Computed values

r2SCAN+D3(BJ) gives As$_{2}$OSe$_{2}$ (space group No. 12) a cell volume per atom of 20.9 Å3/atom. PET-OMat-S (machine-learned potential) gives AuAgPt$_{2}$Zr$_{8}$ (space group No. 139) a cell volume per atom of 20.8 Å3/atom. r2SCANh gives VSrF$_{6}$ (space group No. 166) (-1% biaxial strain in the (11-20) plane) a cell volume per atom of 12.5 Å3/atom. r2SCAN gives WAs2 (space group C2/m) (-1% biaxial strain in the (001) plane) a cell volume per atom of 16.8 Å3/atom. HSE06 gives HfSnSiGeO$_{7}$ (space group No. 1) a cell volume per atom of 13.2 Å3/atom. rev-vdW-DF2 predicts that InTlLa$_{3}$ (space group No. 44) has a cell volume per atom of 33.1 Å3/atom. PBEsol gives PdTiBa$_{2}$O$_{6}$ (space group No. 225) a cell volume per atom of 12.6 Å3/atom. PBEsol gives ZrGeSb (space group No. 129) (+1% uniaxial strain along [001]) a cell volume per atom of 20.7 Å3/atom. optB88-vdW gives MgRhCuGa (space group F-43m) a cell volume per atom of 14.4 Å3/atom. When GaN (P63mc) is measured, the volume is 11.52 Å³/atom (diffraction). LAK gives gallium nitride (space group No. 136) a cell volume per atom of 12.3 Å3/atom. MACE-MPA-0 (machine-learned potential) gives Au$_{4}$RbKCs$_{2}$Se$_{4}$ (space group No. 44) (-2% uniaxial strain along [100]) (remark: doubtful: it relaxed to a cell whose proportions differ from the given one's by over 8%) a cell volume per atom of 37.4 Å3/atom. PBEsol gives MgBaTe$_{2}$ (space group No. 123) a cell volume per atom of 35.5 Å3/atom.